{"compound": "Bi2PbS4", "space_group": "No. 166", "method": "r2SCAN+rVV10", "mean atomic volume [Å^3/atom]": 26.2, "experiment": "Bi2PbS4 (Pnma): volume 25.03 Å³/atom (diffraction)"}
{"compound": "TlAg2Zn2(AsO4)3", "space_group": "I41/acd", "method": "r2SCAN", "mean atomic volume [Å^3/atom]": 12.1}
{"compound": "CoFeH", "space_group": "No. 10", "method": "r2SCAN", "mean atomic volume [Å^3/atom]": 9.7}
{"compound": "CsRb3InHf2ZrSbO12", "space_group": "P1", "method": "PBEsol", "mean atomic volume [Å^3/atom]": 17.1}
{"compound": "BeMo2O4", "space_group": "Pnma", "method": "r2SCAN+U", "mean atomic volume [Å^3/atom]": 10.8}
{"compound": "MoO8V2", "space_group": "No. 31", "method": "r2SCAN+U", "mean atomic volume [Å^3/atom]": 13.2, "experiment": "MoO8V2 (Cmm2): volume 13.18 Å³/atom (diffraction)"}
{"compound": "BeMn2W", "space_group": "No. 225", "method": "PBEsol", "mean atomic volume [Å^3/atom]": 11.4}
{"compound": "BaBi24Pd7Rh", "space_group": "No. 146", "method": "r2SCAN+rVV10", "mean atomic volume [Å^3/atom]": 29.0}
{"compound": "AlF4H2NaSr", "space_group": "No. 150", "method": "r2SCAN+rVV10", "mean atomic volume [Å^3/atom]": 11.9}
{"compound": "AlBaP3Th", "space_group": "No. 62", "method": "r2SCAN", "mean atomic volume [Å^3/atom]": 27.1}
{"compound": "Cs3TlCl4", "space_group": "P4/mmm", "method": "r2SCAN+rVV10", "mean atomic volume [Å^3/atom]": 32.3}
{"compound": "Mo2N4Ta", "space_group": "No. 164", "method": "r2SCAN", "mean atomic volume [Å^3/atom]": 11.2}
{"compound": "Al5Co6Y7", "space_group": "No. 31", "method": "r2SCAN", "mean atomic volume [Å^3/atom]": 19.2}
{"compound": "A-site-ordered perovskite Cu3NdO12Ru4", "method": "r2SCAN", "mean atomic volume [Å^3/atom]": 10.4, "experiment": "volume 10.36 Å³/atom (diffraction)"}
{"compound": "Al5As3S2Se", "space_group": "No. 26", "method": "r2SCAN+rVV10", "mean atomic volume [Å^3/atom]": 23.1}
{"compound": "Au9K2Mg", "space_group": "No. 187", "method": "r2SCAN", "mean atomic volume [Å^3/atom]": 21.4}
{"compound": "BrClCs2F4Te", "space_group": "No. 15", "method": "r2SCAN", "mean atomic volume [Å^3/atom]": 28.1}
{"compound": "BaO16P4Sb2", "space_group": "No. 148", "method": "r2SCAN+rVV10", "mean atomic volume [Å^3/atom]": 12.6}
{"compound": "Hf5KN8Sc2", "space_group": "No. 166", "method": "r2SCAN", "mean atomic volume [Å^3/atom]": 12.3}
{"compound": "Y3SiN4F", "space_group": "I4/mcm", "method": "r2SCAN", "mean atomic volume [Å^3/atom]": 12.1}
{"compound": "Ag2CuAsS4", "space_group": "I-4", "method": "r2SCAN", "mean atomic volume [Å^3/atom]": 21.0}
{"compound": "Fe2Ni11O14", "space_group": "No. 2", "method": "HSE06", "mean atomic volume [Å^3/atom]": 9.4}
{"compound": "Pd3Pt3Sb2Si", "space_group": "No. 189", "method": "r2SCAN", "mean atomic volume [Å^3/atom]": 16.8}
{"compound": "Al2SiTi", "space_group": "No. 139", "method": "r2SCAN", "mean atomic volume [Å^3/atom]": 14.8}